compound	symmetry	functional	formation energy [eV/atom]	observed
Al$_2$RhFe	No. 123	r2SCAN	-0.67	-
AlCaSbS	No. 160	PET-OMat-S (machine-learned potential)	-0.98	-
ordered AlP$_{0.875}$As$_{0.125}$	No. 42	PBEsol	-0.56	-
ordered ZrSe$_{0.75}$S$_{0.25}$	No. 5	r2SCAN	-1.61	-
GaNi$_2$Na	No. 194	r2SCAN	-0.02	-
AgPdNb	No. 107	rMS-RPBEl	-0.04	-
C$_5$H$_4$N$_2$O$_3$Se$_2$	No. 2	r²SCAN+D3(BJ)	-0.36	-
YOCl (yttrium oxide chloride)	No. 59	SevenNet-0+D3(BJ) (machine-learned potential)	-3.18	YOCl (P4/nmm): formation enthalpy -1005 kJ/mol (powder, 298 K, solution calorimetry in 4 N HCl)